crystal	symmetry	system	lab value	method	remark	result
monoclinic ordered W0.25Mo0.75Te2	Pm, no. 6	under uniaxial strain of +2% in the [010] direction	-	DFT-PBE	-	density of electronic states g(E) within roughly 0.4 eV on either side of the Fermi level 0.349 states/eV per atom
orthorhombic ordered W0.5Mo0.5	Cmmm, no. 65	-	-	DFT-PBEsol	doubtful: the k-mesh, or the interpolation on it, may be too coarse	density of electronic states g(E) within roughly 0.2 eV on either side of the Fermi level 0.558 states/eV per atom
hexagonal tungsten monocarbide	P-6m2, no. 187	-1.5% biaxial strain parallel to (0001)	-	DFT-r2SCAN	-	density of electronic states g(E) within roughly 0.2 eV on either side of the Fermi level 0.140 states/eV per atom
orthorhombic nickel monosilicide	Pmmn, no. 59	+1.5% (001) biaxial strain, out-of-plane dimension fixed	-	DFT-PBE	-	⟨d_NN⟩ 2.357 angstrom; shortest bond length from Ni to its first coordination sphere 2.357 angstrom; maximum first-shell bond length around nickel 2.712 angstrom
orthorhombic Ta3CN2	Imm2, no. 44	sheared by +1.12% between the [001] and [100] axes	-	DFT-PBEsol	-	⟨d_NN⟩ 2.085 angstrom; shortest bond length from Ta to its first coordination sphere 2.036 angstrom; maximum first-shell bond length around tantalum 2.191 angstrom
CsCl-type AuZn	-	-3.6% biaxial strain parallel to (001)	unstrained AuZn (Pm-3m): volume = 15.58 Å³/atom (diffraction)	SevenNet-0 (machine-learned potential)	-	mean atomic volume 16 Å^3/atom
W2Se3Te	P-3m1	P-3m1 order with 6% unlike pairs	-	HSE06@PBE	-	calculated band-gap energy 1.0 eV
rhombohedral Sr4PtO6	R-3c, no. 167	-	a = 9.74, c = 11.9 Å (diffraction)	DFT-PBEsol	-	cell length a 9.696 angstrom; lattice parameter c 11.86 angstrom; crystal density 6.619 g/cm^3; ⟨d_NN⟩ 2.239 angstrom
Ba5Eu2Pd13	P-3m1	-	-	PBE+U	-	E_form -0.6 eV per atom
trigonal In2AlP3	P3m1, no. 156	under uniaxial strain of -0.8% in the [0001] direction	-	DFT-HSE06	-	calculated band-gap energy 2.0 eV
tetragonal Fe2Pt3Ni3	P4mm, no. 99	uniaxial ε_[001] = +2%, ε_⊥ = 0	-	EAM (force field)	-	energy relative to the unstrained structure 2.766 meV atom⁻¹; uniaxial stress σ (positive in tension) 3.583 GPa
TaNbCN	R3m	-1% biaxial strain in the (0001) plane	-	MACE-MPA-0 (machine-learned potential)	-	energy relative to the unstrained structure 2.874 meV atom⁻¹; average in-plane stress (tensile positive) -4.218 GPa
orthorhombic ordered Hf0.25Zr0.25Ti0.5Se2	Pmm2, no. 25	-	-	HSEsol	-	calculated band-gap energy 0.5 eV
hexagonal platinum monosilicide	P63mc, no. 186	-	-	DFT-PBE	-	density of electronic states g(E) within roughly 0.2 eV on either side of the Fermi level 0.331 states/eV per atom; mean Fermi velocity ⟨v_F⟩ 9.193 10⁵ m/s; isotropic shear modulus μ (Hill approximation) 9.61 GPa; VRH Young's modulus 27.96 GPa; structural energy difference relative to the Pnma form 268.6 meV atom⁻¹
trigonal Hg3S2Se	P-3m1, no. 164	-	-	DFT-PBE	doubtful: it includes the strain energy of another functional's geometry	E_form 0.0 eV per atom
orthorhombic Fe3Ni5	Pmm2, no. 25	+1% (001) biaxial strain, out-of-plane dimension fixed	-	PET-OMat-S (machine-learned potential)	-	energy relative to the unstrained structure 2.810 meV atom⁻¹; average in-plane stress (tensile positive) 3.953 GPa